## Ba4Si3O10 (space group I4/mmm)
HSE06 results
calculated band gap Eg: 4.0 eV

## tetragonal LiZn2GaO4 (space group I-42m, no. 121)
RPA@r2SCAN results
heat of formation: -2.0 eV/atom

## orthorhombic BaInSb (space group Cmc21, no. 36)
PBEsol results
cell length a: 4.702 Å
b: 8.127 Å
lattice parameter c: 11.41 Å
D_calc: 5.697 g/cc
mean nearest-neighbour distance: 3.133 Å
avg. distance from In to its 3 NNs: 2.996 Å

## AgGaTe2 (space group I-42d), -0.75% uniaxial strain along [110]
MACE-MPA-0 (machine-learned potential) results
average volume per atom: 32 Å^3/atom
experiment: unstrained AgGaTe2 (I-42d): volume 29.51 Å³/atom (diffraction)

## Zn5S4Se (space group Imm2)
r2SCAN results
remark: without LO-TO splitting
top zone-centre optical mode: 335 cm^-1

## rhombohedral Mg2CdZn2Se5 (space group R3m, no. 160)
PBEsol0 results
calculated band gap Eg: 2.9 eV

## trigonal W3MoS2Se6 (space group P3m1, no. 156), -0.75% (0001) biaxial strain
optPBE-vdW results
average volume per atom: 21 Å^3/atom

## tetragonal Mg3AlN3 (space group P4/mmm, no. 123)
r2SCAN results
heat of formation: -0.7 eV/atom